Calculated properties

When unstrained SiC (R3m) is measured, the volume is 10.35 Å³/atom (diffraction). With Vashishta (force field), we obtain for 4H-SiC (biaxially strained by -1.5% in the (0001) plane) a cell volume per atom of 10.1 Å³/atom. Calculations on W3Ag (No. 166) with GGA-PBE (remark: doubtful: it includes the strain energy of another functional's geometry) yield a formation energy of 0.49 eV atom⁻¹. With GGA-PBEsol, we obtain for NbW2Mo (No. 6) (external pressure of 2 GPa) an electronic density of states near the Fermi level (within about 0.2 eV) of 0.424 states/eV per atom and a mean carrier speed at the Fermi energy of 7.575 10⁵ m/s. With PBE+U, we obtain for Ni2BO3F (Pnma) a total magnetic moment per atom of 0.00 μ_B/atom. Calculations on K2TaNbO6 (No. 25) with GGA-PBE yield a lattice parameter a of 4.012 Å, a lattice parameter b of 8.025 Å, a cell parameter along the c axis of 4.106 Å, a calculated density of 5.627 g/cc and an avg. NN distance r_NN of 2.119 Å. Calculations on orthorhombic SrZrO3 (No. 62) with HSE06@PBE yield a computed band-gap energy of 5.65 eV. Calculations on Ga4AlP5 (R3m) (-0.75% biaxial strain in the (0001) plane) with DFT-LDA yield an out-of-plane strain normal to (0001) of 0.368 %. With PW91, we obtain for Ba2LaTaO6 (R-3) a cell volume per atom of 16.4 Å³/atom. With GGA-PBEsol, we obtain for a nanosheet of C (uniaxial strain ε_yy = +2%, y in-plane and ⊥ shortest lattice vector) an elastic strain energy of 10.82 meV/atom and a uniaxial membrane stress (negative in compression) of 6.594 N/m. Calculations on titanite-type MnSi2O5 (ferromagnetic) with r²SCAN yield a total magnetic moment per atom of 0.62 μ_B/atom. With GGA-PBE, we obtain for CdHgTe2 (No. 156) (+1% axial strain along [11-20] at fixed cross-section) (remark: without LO-TO splitting) a top zone-centre optical mode of 131 cm⁻¹. With PET-OMat-S (machine-learned potential), we obtain for Cs2TlNiF6 (No. 225) an aggregate compressional wave velocity V_P of 3.656 km/s, a transverse wave speed c_T in a polycrystalline solid of 1.973 km/s and a θ_D^el of 248.8 K. In experiments on Fe3Si (Fm-3m), the saturation moment per atom is 1.2 μB (saturation magnetization). Calculations on Fe3Si (No. 221) with LAK yield a total magnetic moment per atom of 2.01 μ_B/atom. Calculations on MgMnF4 (No. 65) (at the lattice parameters of MgCoF4) with GGA-PBE yield a total magnetic moment per atom of 0.83 μ_B/atom. With GGA-PBEsol, we obtain for Ga2NP (No. 156) (biaxially strained by +1.5% in the (0001) plane) a cell volume per atom of 15.8 Å³/atom. Calculations on In6PAs5 (No. 156) (biaxially strained by -1.2% in the (0001) plane) with r²SCAN yield a lattice parameter a of 4.244 Å, a cell parameter along the c axis of 21.18 Å, a calculated density of 5.499 g/cc, an avg. NN distance r_NN of 2.606 Å, a d_min(P–first shell) of 2.560 Å and a longest P–neighbour distance in the first coordination sphere of 2.583 Å. Calculations on CaCO3 (Ama2) (at 5 GPa) with HSE06@PBE yield a computed smallest valence-to-conduction band gap at the same k-point of 7.112 eV. Calculations on Sn2C3 (No. 166) with rVV10 yield a calculated density of 6.072 g/cc, an avg. NN distance r_NN of 1.911 Å, a lattice parameter a of 3.147 Å, a cell parameter along the c axis of 52.33 Å and an average distance from the Sn site to its first coordination shell of 2.420 Å. Calculations on V6SiAs (No. 200) with GGA-PBE yield a minimum optical phonon frequency ω_min at the Γ point (imaginary modes negative) of 158.7 cm⁻¹. With PBE+D3(BJ), we obtain for AlGaP2 (No. 164) a cell volume per atom of 21.2 Å³/atom. Calculations on CdPdAl2 (Fm-3m) with PET-OMAD-S (machine-learned potential) yield a formation energy of -0.21 eV atom⁻¹. Calculations on V2Sn3S8Se2 (No. 156) (biaxially strained by +1.5% in the (0001) plane) with PBE+D3(BJ) yield a total magnetic moment per atom of 0.14 μ_B/atom. With PET-OMat-S (machine-learned potential), we obtain for Al4Ta3C6 (R-3m) a formation energy of -0.32 eV atom⁻¹. With PET-OMAD-S (machine-learned potential), we obtain for C3Si5 (P3m1) a cell volume per atom of 12.1 Å³/atom. Calculations on Sn3CuO4 (No. 160) (external pressure of 1 GPa) with rev-vdW-DF2 yield a largest local magnetic moment (spin contribution) of 0.408 μB. With GGA-PBE, we obtain for GeSi5 (No. 119) a cell volume per atom of 21.0 Å³/atom. Calculations on ScGaB2N4 (No. 111) with GGA-PBEsol yield a cell volume per atom of 8.9 Å³/atom. With r²SCAN, we obtain for PbSnSbCl (No. 160) (biaxially strained by +2% in the (0001) plane) an elastic strain energy of 4.004 meV/atom and a ⟨σ_∥⟩ (tension positive) of 1.038 GPa. With WC, we obtain for MoNb (No. 123) a free-carrier plasma energy averaged over all directions of 8.147 eV, a Drude ħω_p (ab-plane component) of 8.017 eV, an intraband plasma frequency ω_p (E ∥ c) of 8.401 eV, a mean ρ_0 × λ over crystal directions of 6.104 10⁻¹⁶ Ω m², an ab-plane ρ × λ of 6.290 10⁻¹⁶ Ω m² and a (ρλ)_c of 5.764 10⁻¹⁶ Ω m². Calculations on InGaN2 (No. 156) (external pressure of 8 GPa) with GGA-PBE yield a cell volume per atom of 13.2 Å³/atom. As measured, unstrained BaSi2 (P-3m1) has a volume of 25.20 Å³/atom (diffraction). With r²SCAN, we obtain for trigonal BaSi2 (P-3m1) (-1.5% biaxial strain in the (0001) plane) a cell volume per atom of 25.0 Å³/atom. With DFT-LDA, we obtain for AuBiP2O7 (No. 5) (remark: doubtful: it includes the strain energy of another functional's geometry) a formation energy of -1.83 eV atom⁻¹.